Simulation summary

## Zn$_2$SiO$_4$ (zinc orthosilicate) (I$\bar{4}$2m)
rigid-ion Morse (force field) results
volume: 12 Å³ per atom
observed: Zn2SiO4 (R-3): volume 12.52 Å³/atom (diffraction)

## Ga$_3$Al$_5$As$_4$Bi$_4$ (R3m)
PET-OMAD-S (machine-learned potential) results
volume: 27 Å³ per atom

## W7Cu (C2/m)
HSE06 results
volume: 15 Å³ per atom

## Al3P2As (P-4m2), at 3 GPa
GFN1-xTB (tight binding) results
volume: 21 Å³ per atom

## Lu$_2$SSeH$_2$ (P$\bar{3}$m1)
PBEsol results
volume: 14 Å³ per atom

## MAX-phase niobium gallium carbide, -1.2% isotropic strain within the (11$\bar{2}$0) plane
r2SCAN+D3(BJ)-ATM results
volume: 14 Å³ per atom

## In$_3$BN$_2$As$_2$ (Cm)
PET-MAD-S 1.6 (machine-learned potential) results
volume: 18 Å³ per atom

## CaPb2I6 (C2/m)
r2SCAN+rVV10 results
volume: 42 Å³ per atom

## K$_2$Te (dipotassium telluride) (Fm$\bar{3}$m)
WC results
volume: 45 Å³ per atom
observed: volume 46.50 Å³/atom (diffraction)

## CoPdNi$_4$ (Cmmm), +0.75% isotropic strain within the (001) plane
EAM (force field) results
volume: 12 Å³ per atom

## ZrSnS4 (I-4)
PBEsol results
volume: 28 Å³ per atom

## ordered In$_{0.5}$Ga$_{0.5}$Bi (P3m1)
mBEEF results
volume: 35 Å³ per atom

## Pb$_4$S$_2$SeTe (I$\bar{4}$m2), under 0.5 GPa pressure
r2SCAN results
volume: 29 Å³ per atom

## YNiAuZn (R3m), +1.5% isotropic strain within the (0001) plane
PBEsol results
volume: 18 Å³ per atom

## In$_3$Ga$_2$AsSb$_4$ (R3m)
PET-OMAD-S (machine-learned potential) results
volume: 31 Å³ per atom

## ordered Hf$_{0.75}$Zr$_{0.25}$O$_2$ (P$\bar{4}$m2), -2.25% isotropic strain within the (100) plane
r2SCAN results
volume: 11 Å³ per atom

## Cs$_2$GeP$_2$ (Ibam), -1.2% isotropic strain within the (100) plane
r2SCAN+SOC results
volume: 34 Å³ per atom

## TaNbV$_2$N$_4$ (Pmm2)
r2SCAN+SOC results
volume: 10 Å³ per atom

## rock-salt tin monotelluride (Fm$\bar{3}$m), +2% isotropic strain within the (111) plane
PBEsol+SOC results
volume: 32 Å³ per atom
observed: unstrained SnTe (Fm-3m): volume 31.11 Å³/atom (diffraction)

## TaNbMoSi6 (P2, no. 3)
r2SCAN+SOC results
volume: 14 Å³ per atom

## Nb$_2$WSi$_6$ (C222)
optB88-vdW results
volume: 15 Å³ per atom

## Mn$_2$FeZn (P4/mmm)
MACE-MPA-0 (machine-learned potential) results
volume: 13 Å³ per atom

## Mg$_2$ZnO$_3$ (P4/nmm), ε_[100] = -1.5%, uniaxial
PET-OMat-S (machine-learned potential) results
volume: 10 Å³ per atom

## ordered Ge$_{0.25}$Sn$_{0.75}$ (Cmme)
GFN1-xTB (tight binding) results
volume: 32 Å³ per atom